Computed values

According to r²SCAN, intermetallic MnAlSn (space group P4/nmm, #129) (moments aligned in the same direction) (remark: doubtful) has a cell volume per atom of 18 Å³/atom.
At the GGA-PBEsol level, Ga3AlPAs3 (space group P3m1) shows an enthalpy of formation of -0.4 eV/atom.
At the r²SCAN level, intermetallic Y2Ni4In3 (space group P-3m1, #164) shows a density of 7.857 g cm⁻³, an average nearest-neighbor distance ⟨d_NN⟩ of 2.592 Å, a unit-cell parameter a of 4.554 Å, a c of 8.909 Å and an average distance from the Ni site to the atoms in its nearest-neighbour shell of 2.951 Å.
According to rMS-RPBEl, intermetallic Rh5Fe (space group P4/mmm, #123) (under 5 GPa) (remark: not the ground state) has a magnetic moment of 0.4 μ_B/atom.
According to MACE-MPA-0 (machine-learned potential), L12-ordered Fe3Pt ((111) plane strained biaxially by +0.5%) has a cell volume per atom of 13 Å³/atom. Experimentally, unstrained Fe3Pt (Pm-3m) has a volume of 14.49 Å³/atom (diffraction).
According to PET-OMAD-S (machine-learned potential), intermetallic Ti4Ru3Cu (space group Fmmm, #69) has a polycrystalline shear modulus in the Voigt-Reuss-Hill approximation of 74.40 GPa, a Hill Young's modulus E_H of 196.8 GPa, a highest Γ-point phonon frequency of the simulation cell of 296.9 cm-1, a configurational energy (Pmmm ordering taken as zero) of 5.679 meV/atom, a Poisson's ratio (Hill) of 0.323 and a longitudinal sound velocity v_l (polycrystalline) of 5.881 km/s.
At the r²SCAN level, fcc Pd ((111) plane strained biaxially by +0.75%) shows a cell volume per atom of 15 Å³/atom. In the lab, unstrained Pd (Fm-3m) shows a volume of 14.75 Å³/atom (diffraction).
According to HSE12, C9H3I2NO2S (space group C2/c) (remark: doubtful) has an electron effective mass of 4.61 m_e.
At the HSE06 level, La2Pd2Tl (space group P4/mbm) shows a computed band gap of 0.0 eV.
At the GGA-PBEsol level, MgBi2O4 (space group C2/m) (remark: doubtful) shows an electron effective mass of 0.69 m_e.
According to HSE06, intermetallic HgCu8 (space group I4/mmm, #139) has a computed band gap of 0.0 eV.
At the r²SCAN level, sodium iridium fluoride (Na2IrF6) (space group P-31m, #162) (under 2.5 GPa) shows a unit-cell parameter a of 5.360 Å, a c of 4.565 Å, a density of 5.149 g cm⁻³, an average nearest-neighbor distance ⟨d_NN⟩ of 2.006 Å, a d_min(F–first shell) of 1.942 Å and a longest F–neighbour distance in the first coordination sphere of 1.942 Å.
At the SevenNet-0 (machine-learned potential) level, lithium silver indium selenide (LiAgIn2Se4) (space group Aem2, #39) shows a polycrystalline shear modulus in the Voigt-Reuss-Hill approximation of 9.24 GPa, a Hill Young's modulus E_H of 25.30 GPa, a highest Γ-point phonon frequency of the simulation cell of 323.8 cm-1, a configurational energy (I-4 ordering taken as zero) of 32.22 meV/atom, a Poisson's ratio (Hill) of 0.368 and a longitudinal sound velocity v_l (polycrystalline) of 3.023 km/s.
At the GGA-PBEsol level, antiperovskite Sr3GeO (space group Pnma, #62) shows a cell volume per atom of 25 Å³/atom. In experiments on it, the volume is 25.73 Å³/atom (diffraction).
According to GGA-PBEsol, HfCuF6 (space group R-3) has a computed band gap of 0.0 eV.
At the rVV10 level, C10H10At2N2Pd (space group C2/m, #12) (remark: doubtful) shows a directional harmonic mean hole mass ⟨1/m_h*⟩⁻¹ of 1.233 m_e.
At the evGW0@r²SCAN level, La2ScInO6 (space group P21/c) shows a computed direct band gap of 5.732 eV.
According to r²SCAN+D3(BJ), MoCl6 (space group P-31m) (at 1 GPa) has a computed band gap of 1.1 eV.
At the GGA-PBEsol level, intermetallic MnRh5Ag2 (space group I4/mmm, #139) (remark: not the ground state) shows an electronic density of states near the Fermi level (within about 0.2 eV) of 0.982 states/eV per atom, a spin polarisation near the Fermi level of 24.39 %, a polycrystalline shear modulus in the Voigt-Reuss-Hill approximation of 96.83 GPa, a Hill Young's modulus E_H of 251.4 GPa, a single-crystal elastic constant C11 of 312.7 GPa and a single-crystal elastic constant C12 of 170.0 GPa.
At the r²SCAN level, AgInSe2 (space group P3m1) (remark: without LO-TO splitting) shows a highest-frequency Γ mode without LO–TO splitting of 224 cm-1. As measured, AgInSe2 (I-42d) has a highest zone-centre phonon of 219 cm⁻¹ (single crystal, polarised far-infrared reflectivity at room temperature).
At the r²SCAN level, VP4 (space group C2/c) (+1.5% biaxial strain in the (100) plane) shows a cell volume per atom of 16 Å³/atom.
At the LDA level, intermetallic AuCuIn2Bi4 (space group P3m1, #156) (remark: doubtful) shows an electronic density of states near the Fermi level (within about 0.2 eV) of 0.489 states/eV per atom.
At the HSE06 level, CrHfCN (space group I-4m2, #119) shows a magnetic moment of 0.7 μ_B/atom.
According to HSE06, intermetallic Co6PtNi (space group C2/m, #12) (under uniaxial strain of -2.4% in the [100] direction) has an electronic density of states near the Fermi level (within about 0.2 eV) of 0.343 states/eV per atom, a spin polarisation near the Fermi level of -44.66 % and a largest local magnetic moment (spin contribution) of 2.133 Bohr magnetons.
According to r²SCAN, MnAl2GeO6 (space group R3, #146) (keeping the MnAl2SnO6 lattice) has a magnetic moment of 0.5 μ_B/atom.
At the PET-OMAD-S (machine-learned potential) level, lithium bromide (LiBr) (space group Pm-3m, #221) shows a cell volume per atom of 21 Å³/atom. Experimentally, LiBr (Fm-3m) has a volume of 20.81 Å³/atom (diffraction).
At the r²SCAN level, barium magnesium phosphide (Ba2MgP2) (space group Cmc21, #36) shows a cell volume per atom of 31 Å³/atom.
According to r²SCAN, Ag3Cd2AsO6 (space group C2/m) has a cell volume per atom of 14 Å³/atom.
At the r²SCAN-L level, SrInB2O6 (space group R-3) shows an electronic density of states near the Fermi level (within about 0.2 eV) of 0.600 states/eV per atom.
At the PET-MAD-S 1.6 (machine-learned potential) level, FrKGaAgCl6 (space group F-43m, #216) shows a longitudinal sound velocity v_l (polycrystalline) of 3.656 km/s, a transverse wave speed c_T in a polycrystalline solid of 1.966 km/s and a Θ_D (elastic) of 218.9 K.
According to r²SCAN, cerium platinum silicide (CePtSi) (space group I41md, #109) (under 4.5 GPa) has a unit-cell parameter a of 4.062 Å, a c of 14.58 Å, a density of 10.03 g cm⁻³, an average nearest-neighbor distance ⟨d_NN⟩ of 2.622 Å, a d_min(Ce–first shell) of 3.107 Å and a longest Ce–neighbour distance in the first coordination sphere of 3.189 Å. In experiments on CePtSi (LaPtSi type, I41md) at ambient pressure, a = 4.202, c = 14.484 Å.
At the PET-OMat-S (machine-learned potential) level, intermetallic Zr2VCo2Cu (space group P21/m, #11) shows a bulk modulus B_0 of 145 GPa.